When monoclinic BaSb2Se4 (P21/c) is calculated with hybrid DFT (HSE06), the calculated bandgap energy is 1.7 eV.
We ran hybrid DFT (HSE06) on rhombohedral IrCa4O6 (R-3c) and found that its calculated bandgap energy is 1.4 eV.
We ran hybrid DFT (HSE06) on cubic cesium hexachlorocerate(IV) (Fm-3m) and found that its calculated bandgap energy is 3.4 eV.
We ran hybrid DFT (HSE06) on orthorhombic silver selenate (Fddd) and found that its calculated bandgap energy is 2.1 eV.
We ran hybrid DFT (HSE06) on Ca4AsCl5 (C2/m) and found that its calculated bandgap energy is 2.6 eV.
We ran r2SCAN+rVV10 on BiCl3 (R3m) and found that its calculated bandgap energy is 3.9 eV.
We ran HSE06 with spin-orbit coupling on tetragonal BiGa2Sb (I-42d) and found that its calculated bandgap energy is 0.0 eV.
When monoclinic MnNa2O3 (C2/m) is calculated with hybrid DFT (HSE06), the calculated bandgap energy is 3.9 eV.
When aluminum arsenide is calculated with hybrid DFT (HSE06), the calculated bandgap energy is 2.1 eV. Experimentally, AlAs (F-43m) has a band gap of 2.23 eV (4 K).
We ran HSE06+D3 on triclinic CaPO3F·2H2O (P-1) and found that its calculated bandgap energy is 7.2 eV.
When hexagonal Ru4Mn2BaO11 (P63mc) is calculated with hybrid DFT (HSE06), the calculated bandgap energy is 0.4 eV.
We ran DFT (PBEsol) on MnP-type iridium monosilicide and found that its calculated bandgap energy is 0.0 eV.
We ran DFT (r2SCAN) on monoclinic V2CrRbO7 (P2/c) and found that its calculated bandgap energy is 1.3 eV.
When Ba2Bi2O5 (P21/c) is calculated with hybrid DFT (HSE06), the calculated bandgap energy is 2.9 eV.
When Cs2PbO2 (P-1) is calculated with DD-r2SCANH with spin-orbit coupling, the calculated bandgap energy is 3.7 eV.
When rhombohedral Ba2NBr (R-3m) is calculated with hybrid DFT (HSE06), the calculated bandgap energy is 2.0 eV.
We ran hybrid DFT (HSE06) on monoclinic NbMn2S6 (C2/m) and found that its calculated bandgap energy is 0.0 eV.
When orthorhombic Zr2Sr3O7 (Cmcm) is calculated with QSGW, the calculated bandgap energy is 7.0 eV.
We ran hybrid DFT (HSE06) on α-quartz silicon dioxide and found that its calculated bandgap energy is 7.9 eV. In the lab, it shows a band gap of 9.0 eV (quartz, approximate).
We ran hybrid DFT (HSE06) on monoclinic calcium nitride (C2/m) and found that its calculated bandgap energy is 2.4 eV. When Ca3N2 (α, anti-bixbyite, Ia-3) is measured, the band gap is 1.55 eV.
We ran hybrid DFT (HSE06) on triclinic Ga3Ca3N5 (P-1) and found that its calculated bandgap energy is 2.9 eV.
We ran hybrid DFT (HSE06) on monoclinic InBiS3 (P21/m) and found that its calculated bandgap energy is 2.0 eV. Measurements on InBiS3 (Pnma) find a band gap of 1.3 eV (film, 500 nm, optical absorption).
When tetragonal tristrontium aluminate (I4/mmm) is calculated with r2SCAN+rVV10, the calculated bandgap energy is 2.6 eV. Experiment gives Sr3Al2O6 (Pa-3) a band gap of 6.3 eV.
We ran hybrid DFT (HSE06) on Tl2Ag2GeTe4 (Fmm2) and found that its calculated bandgap energy is 0.5 eV.
When CTGS (catangasite) is calculated with hybrid DFT (HSE06), the calculated bandgap energy is 5.9 eV.
We ran hybrid DFT (HSE06) on monoclinic BaNaPS4 (P21/m) and found that its calculated bandgap energy is 3.4 eV.
When B1 yttrium mononitride is calculated with hybrid DFT (HSE06), the calculated bandgap energy is 1.1 eV. When it is measured, the band gap is 1.5 eV.
When NaSbSe2 (R-3m) is calculated with hybrid DFT (HSE06), the calculated bandgap energy is 1.1 eV. Experimentally, NaSbSe2 (Fm-3m) has a band gap of 1.3 eV (298 K, approximate).
When orthorhombic scandium sesquisulfide (Fddd) is calculated with DFT (r2SCAN), the calculated bandgap energy is 1.4 eV. Measurements on it find an optical gap of 2.53 eV (at an unstated temperature, by diffuse reflectance, on a powder).
When rhombohedral ScMg2SbO6 (R3) is calculated with hybrid DFT (HSE06), the calculated bandgap energy is 5.7 eV.
When hexagonal SrP (P-62m) is calculated with DFT (r2SCAN), the calculated bandgap energy is 0.8 eV.
When tetragonal GaFeMgO4 (P4122) is calculated with r2SCAN+U, the calculated bandgap energy is 2.3 eV.